{"formula": "alpha-lithium aluminum oxide", "sg": "R-3m, #166", "xc": "DFT-r2SCAN", "total (electronic + ionic) dielectric constant": 11}
{"formula": "rhombohedral cuprous aluminate (CuAlO2)", "sg": "R-3m, #166", "case": "lattice fixed to that of CuRhO2", "xc": "DFT-PBEsol", "total (electronic + ionic) dielectric constant": 11, "measured": "unstrained CuAlO2 (R-3m): static permittivity = 5.5 (single crystal, along c, polarized infrared reflectance)"}
{"formula": "GeSiO4", "sg": "Cmmm", "case": "at 6 GPa", "xc": "DFT-PBEsol", "total (electronic + ionic) dielectric constant": 12}
{"formula": "tetragonal LiBGeO4", "sg": "I-4, #82", "xc": "DFT-PBEsol", "total (electronic + ionic) dielectric constant": 7, "measured": "static permittivity = 6.28 (polycrystal, 97% dense, Hakki-Coleman microwave resonator)"}
{"formula": "c-boron nitride", "case": "at p = 3 GPa", "xc": "DFT-r2SCAN", "total (electronic + ionic) dielectric constant": 7, "measured": "BN (F-43m) at ambient pressure: static permittivity = 7.1 (300 K, infrared reflectivity)"}
{"formula": "rhombohedral ZnMgO2", "sg": "R-3m, #166", "case": "under uniaxial strain of -1.5% in the [11-20] direction", "xc": "DFT-r2SCAN", "total (electronic + ionic) dielectric constant": 16}
{"formula": "rhombohedral aluminum carbide", "case": "under biaxial strain of +4.5% in the (11-20) plane, other dimensions fixed", "xc": "DFT-PBEsol", "total (electronic + ionic) dielectric constant": 22}
{"formula": "cubic aluminum nitride (AlN)", "sg": "F-43m, #216", "case": "under uniaxial strain of -0.75% in the [111] direction", "xc": "PBE+D4", "total (electronic + ionic) dielectric constant": 8, "measured": "AlN (F-43m): static permittivity = 8.07 (film, from the ellipsometric dielectric function)"}
{"formula": "cubic strontium sulfide (SrS)", "sg": "Fm-3m, #225", "case": "lattice fixed to that of SrSe", "xc": "PBE+D3", "total (electronic + ionic) dielectric constant": 16, "measured": "unstrained SrS (Fm-3m): static permittivity = 9.4"}
{"formula": "tetragonal PTO", "sg": "P4mm, #99", "xc": "DFT-PBE", "total (electronic + ionic) dielectric constant": 33, "measured": "static permittivity = 200 (perovskite, approximate value)"}
{"formula": "rhombohedral Al3NO3", "sg": "R-3m, #166", "case": "under uniaxial strain of +1% in the [0001] direction", "xc": "DFT-PBEsol", "total (electronic + ionic) dielectric constant": 11}
{"formula": "cubic Zn4TeSe3", "sg": "P-43m, #215", "xc": "DFT-PBEsol", "remark": "doubtful", "total (electronic + ionic) dielectric constant": 11}
{"formula": "trigonal Al2GaP3", "sg": "P3m1, #156", "xc": "DFT-PBEsol", "total (electronic + ionic) dielectric constant": 11}
{"formula": "tetragonal Li2KBN2", "sg": "I4/mmm, #139", "xc": "DFT (LDA)", "total (electronic + ionic) dielectric constant": 11}
{"formula": "HfSi2C3", "sg": "P63mc", "case": "on the lattice of TiSi2C3", "xc": "DFT-PBE", "remark": "doubtful", "total (electronic + ionic) dielectric constant": 15}
{"formula": "AlCl3", "sg": "C2/m", "case": "+2.4% biaxial strain in the (001) plane", "xc": "r²SCAN+D3(BJ)-ATM", "total (electronic + ionic) dielectric constant": 6}
{"formula": "monoclinic magnesium metavanadate (MgV2O6)", "sg": "C2/m, #12", "case": "at p = 2 GPa", "xc": "DFT-PBEsol", "total (electronic + ionic) dielectric constant": 20}
{"formula": "tetragonal yttrium oxychloride", "xc": "DFT-PBEsol", "total (electronic + ionic) dielectric constant": 17}
{"formula": "trigonal ZnCaO2", "sg": "P3m1, #156", "xc": "DFT-PBEsol", "total (electronic + ionic) dielectric constant": 10}
{"formula": "trigonal AlGaN2", "sg": "P3m1, #156", "xc": "DFT-r2SCAN", "total (electronic + ionic) dielectric constant": 9}
{"formula": "rhombohedral copper gallium oxide (CuGaO2)", "sg": "R-3m, #166", "case": "lattice fixed to that of CuAlO2", "xc": "DFT-PBEsol", "total (electronic + ionic) dielectric constant": 10}
{"formula": "rhombohedral YKS2", "sg": "R-3m, #166", "case": "uniaxially strained by +3% along [1-100], zero transverse strain", "xc": "DFT-PBE", "total (electronic + ionic) dielectric constant": 13}
{"formula": "Mo2Se3Te", "sg": "P3m1", "case": "+1% biaxial strain in the (0001) plane", "xc": "PBE+D3(BJ)", "remark": "doubtful", "total (electronic + ionic) dielectric constant": 16}
{"formula": "cubic cesium hexabromoselenate (Cs2SeBr6)", "sg": "Fm-3m, #225", "case": "biaxial ε_∥ = -1%, (001) plane", "xc": "DFT-PBEsol", "total (electronic + ionic) dielectric constant": 8}